DFT results

## Zn$_2$HgCdS$_4$ [Cm], at 6 GPa
DFT (LDA) results
volume: 20.0 Å³ per atom

## CuPt [Cmcm]
PET-OMat-S (machine-learned potential) results
volume: 13.8 Å³ per atom

## Cd$_5$SeTe$_4$ [R3m]
DFT-HSE06 results
volume: 34.0 Å³ per atom

## Na$_3$Fr$_2$I$_2$Cl$_3$ [Cm]
DFT-PBEsol results
volume: 35.6 Å³ per atom

## WScMg$_2$S$_5$O [P1]
DFT-HSE06 results
volume: 18.4 Å³ per atom

## B2Al4N5As [P3m1]
DFT-r2SCAN results
volume: 10.7 Å³ per atom

## HgCa$_2$F$_6$ [Immm], +1.2% biaxial strain in the (001) plane
PET-MAD-S 1.6 (machine-learned potential) results
volume: 13.9 Å³ per atom

## C$_6$H$_4$ClNO$_2$ [P1], at 3 GPa
rVV10 results
volume: 9.5 Å³ per atom
experiment: C6H4ClNO2 (P1) at ambient pressure: volume = 11.08 Å³/atom (90 K, diffraction)

## PdTa$_2$ [P4/nmm]
DFT-HSE06 results
volume: 16.9 Å³ per atom

## Ba$_2$Cs$_2$AsSb [P4mm]
PET-OMAD-S (machine-learned potential) results
volume: 47.2 Å³ per atom

## Hg$_3$CdF$_8$ [Pm]
PBEsol+D3(BJ) results
volume: 12.5 Å³ per atom

## ScInN2 [R-3m], +0.75% biaxial strain in the (0001) plane
DFT-r2SCAN results
volume: 12.2 Å³ per atom